DFT results

LaNi3GaB in P-31m / r2SCAN / near-Fermi-level density of states (DOS, window half-width ≈ 0.4 eV): 0.608 states/eV per atom
Ti₂Ge in P6̄2m, (101̄0) facet, film thickness 6.0 Å / PBEsol / work function: 4.1 eV
Ga₈As₅Sb₃ in Pmm2 / r2SCAN / a-axis length: 4.138 Å / lattice constant b: 8.279 Å / unit cell dimension c: 11.65 Å
Ta2Nb5 in C2/m, neutral Nb vacancy (next to 5 Nb and 3 Ta), 28-atom cell, Nb-rich / SevenNet-l3i5 (machine-learned potential) / defect formation enthalpy ΔH_f: 2.8 eV
ReTl₂Br₆ in C2/m / r²SCAN+rVV10+SOC (remark: not the ground state) / net magnetization: 0.3 μB/atom
hexagonal strontium aluminate in P6₃, phosphorus atom occupying an oxygen lattice site (site 2 of 4), 1 in every 24 substituted / HSE06 (remark: doubtful) / calculated max. energy gap near E_F: 2.229 eV; vs measured: undoped SrAl2O4 (P21): optical gap = 6.5 eV (onset of fundamental absorption in VUV spectra)
Zr2TiS2Se4 in P3m1, neutral Se vacancy (site 2 of 4), 36-atom cell / r²SCAN+D3(BJ) / average outward displacement of the defect's nearest neighbors: 0.041 Å / greatest distance moved by any host atom: 0.043 Å
AlInPd₂ in P4/mmm, (110) facet, film thickness 17.3 Å / HISS / calculated electronic band gap: 0.0 eV
Pd₆Ba₂GeAs in R3̄m, (112̄0) facet, film thickness 10.0 Å / SevenNet-0 (machine-learned potential) / E_surf: 0.8 J/m2
AgRbO₂ in Cmcm / optPBE-vdW / Hill-averaged shear modulus G_H: 12.88 GPa / Hill-averaged Young's modulus: 33.75 GPa / Poisson's ratio ν_H in the Hill approximation: 0.310 / longitudinal wave velocity of the polycrystalline aggregate: 3.289 km s⁻¹ / transverse elastic wave velocity in the polycrystal: 1.725 km s⁻¹ / Debye temperature Θ_D from the average sound velocity: 206.2 K
Bi4TeSe5 in Cm / r²SCAN+D3(BJ) / average nearest-neighbor distance around Te (CN = 3): 3.017 Å / average nearest-neighbor distance around Se (CN = 3): 2.948 Å
Sc2CoRuC4 in P-4m2 / r2SCAN / volume: 11 Å³/atom
Au₂Rb₂SeTe in Amm2 / PET-MAD-S 1.6 (machine-learned potential) / E_form: -0.8 eV/atom
Ru₇Sc₄Ge₆ in Im3̄m, bismuth atom occupying a germanium lattice site, 1 in every 12 substituted / LDA (remark: doubtful: it includes the strain energy of another functional's geometry) / energy of substitution: 1.5 eV
SnIn₃Cu₄ in Pmm2, neutral copper vacancy (next to 2 Cu, 3 In and 4 Sn), supercell of 32 atoms / r2SCAN / average outward displacement of the defect's nearest neighbors: -0.027 Å / greatest distance moved by any host atom: 0.078 Å
L12 titanium trialuminide in Pm3̄m, mercury atom occupying an aluminum lattice site, 1 in every 24 substituted / r2SCAN / a-axis length: 3.969 Å / ⟨d_NN⟩ (dopant site, 12-fold coordination): 2.848 Å / change in cell volume per atom: 0.979 %
AlPtRh₂ in I4̄m2, neutral aluminum-on-platinum antisite, 32-atom cell, chemical potentials of the pure elements / PBEsol / defect formation enthalpy ΔH_f: -0.9 eV
W₄C₃Si in P6₃/mmc / r²SCAN+SOC / E_form: 0.2 eV/atom
Al₃Ga₅Ca₂ in P4̄m2, neutral gallium-on-aluminum antisite (5-fold site), 30-atom cell, chemical potentials of the pure elements / PET-OMat-S (machine-learned potential) / defect formation enthalpy ΔH_f: -0.3 eV
CoRhV₆ in Pm3̄, iridium atom occupying a cobalt lattice site, 1 in every 4 substituted / HLE17 / near-Fermi-level density of states (DOS, window half-width ≈ 0.4 eV): 1.244 states/eV per atom
Sn₂GaY₆ in P6̄2m, neutral tin vacancy, 27-atom cell, chemical potentials of the pure elements / r²SCAN+rVV10 / defect formation enthalpy ΔH_f: 3.4 eV
Sr4Ir2NiPtGa8 in Cm / v2-sregTM / calculated electronic band gap: 0.0 eV
Zn₃CdSe₂Te₂ in Cm / PBEsol (remark: without LO-TO splitting) / maximum zone-center phonon frequency (no LO-TO splitting): 210 1/cm
PdPtZr₆ in I4/mmm / r2SCAN / near-Fermi-level density of states (DOS, window half-width ≈ 0.2 eV): 0.754 states/eV per atom